First-principles data

- ordered Ga0.5Al1.5O3 (Pna21, orthorhombic): r2SCAN meta-GGA computed energy gap 4.78 eV [experiment: Ga0.5Al1.5O3 (alloy, R-3c): band gap 7.88 eV (film, XPS energy-loss onset)]
- intermetallic Ti2CrAl5 (P4/mmm, tetragonal): GGA-PBEsol computed energy gap 0.00 eV
- B6As (R-3m, rhombohedral): HSE06 hybrid DFT computed energy gap 3.40 eV [experiment: band gap 3.47 eV (0 K, photoluminescence at 8-294 K)]
- ordered Cs0.25K0.5Li0.25Ge0.5Si0.5 (Pnma, orthorhombic): r2SCAN meta-GGA computed energy gap 1.68 eV
- rhodium vanadium oxide RhVO4 (Cmcm, orthorhombic): HSE06 hybrid DFT computed energy gap 2.13 eV
- ScBP2 (I-42d, tetragonal): HSE06 hybrid DFT computed energy gap 0.00 eV
- Ni2GeTe5 (R3m, rhombohedral): r²SCAN+rVV10 computed energy gap 0.00 eV
- cesium titanium oxide Cs45Ti3O28 (R3, rhombohedral): r²SCAN+U computed energy gap 0.76 eV
- yttrium chromium niobium oxide YCrNbO6 (P2/c, monoclinic): r²SCAN+U computed energy gap 0.63 eV
- As2Te3 (P63): HSE06 hybrid DFT computed energy gap 1.31 eV [experiment: As2Te3 (C2/m): band gap 1.0 eV (298 K)]
- lithium zinc aluminum selenide LiZn4AlSe6 (P3, trigonal): HSE06 hybrid DFT computed energy gap 2.95 eV
- scandium technetium oxide Sc2TcO5 (P-1, triclinic): r2SCAN meta-GGA computed energy gap 1.34 eV
- MgGe(BO3)2 (R-3): r2SCAN meta-GGA computed energy gap 5.40 eV
- yttrium mercury sulfide Y2HgS4 (I-4m2, tetragonal): HSE06 hybrid DFT computed energy gap 1.32 eV
- intermetallic Hf2Fe17 (P63/mmc, hexagonal): r2SCAN meta-GGA computed energy gap 0.00 eV
- Ba6Y2Al4O15 (C2): HSE06 hybrid DFT computed energy gap 5.54 eV